[PET-MAD-S 1.6 (machine-learned potential)] Br1 Cl5 Cs2 Pb1 (I4mm): average volume per atom = 33.5 Å³ per atom
[PET-OMat-S+D3(BJ) (machine-learned potential)] Ga1 S3 Sb3 Te3 (Pm): average volume per atom = 26.5 Å³ per atom
[HSE06+D3] C14H14N4O4 (P-1), 0.5 GPa: average volume per atom = 9.1 Å³ per atom; vs experiment: C14H14N4O4 (P-1) at ambient pressure: volume 9.93 Å³/atom (298 K, diffraction)
[PET-MAD-S 1.6 (machine-learned potential)] Sr4Sc2C (I41/amd), at 4.5 GPa: average volume per atom = 30.2 Å³ per atom
[SevenNet-l3i5 (machine-learned potential)] Co1 Ti2 (Fd-3m): average volume per atom = 14.7 Å³ per atom
[SevenNet-l3i5 (machine-learned potential)] Bi1 In2 Ir1 O8 (Cmmm), under biaxial strain of -1.6% in the (001) plane: average volume per atom = 12.9 Å³ per atom
[PET-OMAD-S (machine-learned potential)] As2 Sn1 Zn1 (Fdd2): average volume per atom = 25.1 Å³ per atom; vs experiment: As2 Sn1 Zn1 (I-42d): volume 25.04 Å³/atom (diffraction)
[GGA-PBEsol] Pt2PdNi3 (P3m1): average volume per atom = 13.0 Å³ per atom
[GGA-PBEsol] PuSi (Pnma): average volume per atom = 20.9 Å³ per atom; vs experiment: volume 21.85 Å³/atom (diffraction)
[r²SCAN] Pd1 Pt4 (C2/m): average volume per atom = 15.2 Å³ per atom
[vdW-DF-cx] 3R graphite (C): average volume per atom = 8.5 Å³ per atom; vs experiment: volume 8.74 Å³/atom (diffraction)
[GGA-PBEsol] N4 Sc2 Ta1 Zr1 (P2/m): average volume per atom = 11.1 Å³ per atom
[MACE-MPA-0 (machine-learned potential)] Sc2InN (R-3m): average volume per atom = 17.3 Å³ per atom
[HSE06] Ba2Ga3Al4Ge (P-4m2), +4.5% biaxial strain in the (001) plane: average volume per atom = 24.2 Å³ per atom
[GGA-PBEsol] Cr1 Sb1 Zr1 (Pnma), under uniaxial strain of +0.8% in the [010] direction: average volume per atom = 18.8 Å³ per atom
[r²SCAN] P8 Si1 Sn3 Zn4 (C2), under biaxial strain of +2.4% in the (001) plane: average volume per atom = 22.4 Å³ per atom
[LDA] Ta2Ni3 (P4/nmm), +1% biaxial strain in the (001) plane: average volume per atom = 12.9 Å³ per atom
[vdW-DF3-opt2] C6 F8 O4 (P-1), 3 GPa: average volume per atom = 10.2 Å³ per atom
[GGA-PBEsol] Co2 Pd1 Sc4 Zn1 (R-3m), spin-polarized, FM: average volume per atom = 16.1 Å³ per atom
[GGA-PBEsol] Ir1 O1 Pb6 (P-31m): average volume per atom = 25.8 Å³ per atom
[r²SCAN+SOC] Ba3 Ga1 In2 Mg3 (P-62m), under biaxial strain of +2% in the (11-20) plane: average volume per atom = 33.3 Å³ per atom
[GGA-PBEsol] In2Ga5P5Sb2 (R3m), at 1.5 GPa: average volume per atom = 23.4 Å³ per atom
[rVV10] C8H9NSe (P-1): average volume per atom = 10.3 Å³ per atom
[MACE-MPA-0+D3(BJ) (machine-learned potential)] O5 Sc2 Sr2 (P4/mmm), under biaxial strain of -1.5% in the (100) plane: average volume per atom = 14.4 Å³ per atom
[GGA-PBEsol] RbCoC4O4 (I-4): average volume per atom = 17.8 Å³ per atom; vs experiment: RbCoC4O4 (C2/c): volume 19.09 Å³/atom (diffraction)
[GGA-PBEsol] In2Ga3P4As (Cm): average volume per atom = 22.6 Å³ per atom
[BLYP+U+D4] ordered Mg0.25Zn0.75Se (Cc): average volume per atom = 23.9 Å³ per atom
[PET-OMat-S (machine-learned potential)] Ru3CuZn4 (Cmcm): average volume per atom = 13.7 Å³ per atom
[r²SCAN] cubic ZrO2: average volume per atom = 11.0 Å³ per atom; vs experiment: volume 10.99 Å³/atom (diffraction)
[HSE06] Au3AgIn3Sn2 (C2221): average volume per atom = 23.6 Å³ per atom
[vdW-DF2] ScO2 (P42/mnm): average volume per atom = 13.4 Å³ per atom
[SevenNet-0 (machine-learned potential)] Co5CuAl6 (Cmmm): average volume per atom = 11.9 Å³ per atom